Calculated properties

| compound | space group | case | method | remark | atomic volume [Å3/atom] | experiment |
|---|---|---|---|---|---|---|
| Hf2 Ni2 Sn1 | P4/mbm | - | PET-MAD-S 1.6 (machine-learned potential) | - | 16.6 | - |
| Ge1 Ni2 Ru1 | Fm-3m | - | PET-OMat-S (machine-learned potential) | - | 12.5 | - |
| O5 Sn1 W1 | Amm2 | - | DFT-PBE | - | 14.4 | - |
| ordered Ga0.5Al0.5Bi | P-4m2 | ε_[001] = +1%, uniaxial | DFT-PBE | - | 33.6 | - |
| Sc2AlN3 | Immm | - | DFT-PBE | - | 10.6 | - |
| Ag3 Bi2 Cu3 | Pmm2 | +3% (001) biaxial strain | PET-MAD-S 1.6 (machine-learned potential) | - | 18.8 | - |
| Mo1 S4 Ti1 | P-6m2 | - | optB88-vdW | - | 18.8 | - |
| Ni1 W1 | P4/mmm | - | rSCAN | - | 13.0 | - |
| Ca5 O1 Se4 | I4/mmm | - | SevenNet-l3i5 (machine-learned potential) | - | 24.4 | - |
| Na1 O6 Ru2 Sc1 | I-42m | - | SevenNet-l3i5 (machine-learned potential) | - | 11.3 | - |
| rock salt tin antimonide | Fm-3m | ε_[111] = -1%, uniaxial | MACE-MPA-0 (machine-learned potential) | - | 29.3 | unstrained SnSb (Fm-3m): volume = 28.79 Å³/atom (diffraction) |
| ordered PbS0.8Se0.2 | Immm | - | DFT (LDA) | - | 25.0 | - |
| Mo3 Ni1 Ti2 | Cm | P = 1.5 GPa | MACE-MPA-0 (machine-learned potential) | - | 15.1 | - |
| Ruddlesden–Popper Sr3V2O7 | - | - | DFT-PBE | - | 12.7 | - |
| Ag3 Cl2 F1 | I4/mmm | - | DFT-PBEsol | - | 18.4 | - |
| ordered In0.5Ga0.5N | Pna2_1 | - | DFT-PBEsol | - | 13.3 | - |
| Bi1 Cu1 Ni3 Sn2 | Cm | ε_[001] = -1%, uniaxial | DFT-PBEsol | - | 16.8 | - |
| Ba2 Hf1 O4 | I4/mmm | P = 12 GPa | MACE-MPA-0 (machine-learned potential) | - | 15.7 | - |
| Na6CSe | P-6m2 | - | PET-MAD-S 1.6 (machine-learned potential) | - | 22.3 | - |
| Mn2 Ni1 Zn1 | P4/mmm | ε_[100] = -1%, uniaxial | DFT-PBE | - | 13.1 | - |
| Ge3 N8 Si2 Sn1 | Pm | - | MACE-MPA-0 (machine-learned potential) | - | 12.5 | - |
| Mo1 N2 Ti3 | Imm2 | - | DFT (r2SCAN) | - | 12.5 | - |
| cadmium manganite | Fddd | - | DFT-PBE | - | 12.3 | - |
| ordered ZnS0.875Se0.125 | P3m1 | +1.5% (0001) biaxial strain | MACE-MPA-0 (machine-learned potential) | - | 21.1 | - |
| Ge2 Pb1 Si1 | P3m1 | - | DFT-PBE | - | 27.3 | - |
| N3 Nb1 Ta2 | Cm | -0.8% (001) biaxial strain | DFT (LDA) | - | 10.3 | - |
| Co3 Fe3 Mn2 | Pmm2 | - | DFT-PBEsol | doubtful | 10.1 | - |
| Al4 As4 In3 P3 | R3m | - | DFT-PBEsol | - | 23.9 | - |
| niobium(IV) oxide | I4_1/a | +0.75% (001) biaxial strain | DFT-PBEsol | - | 11.6 | - |
| Ge1 S1 Se1 | P2/m | - | optB88-vdW | - | 22.1 | - |
| L12 Pt3Sn | Pm-3m | -0.75% (110) biaxial strain | DFT-PBEsol | - | 16.0 | unstrained Pt3Sn (Pm-3m): volume = 16.00 Å³/atom (diffraction) |
| A15 V3Pt | - | - | MACE-MPA-0 (machine-learned potential) | - | 13.9 | volume = 13.89 Å³/atom (diffraction) |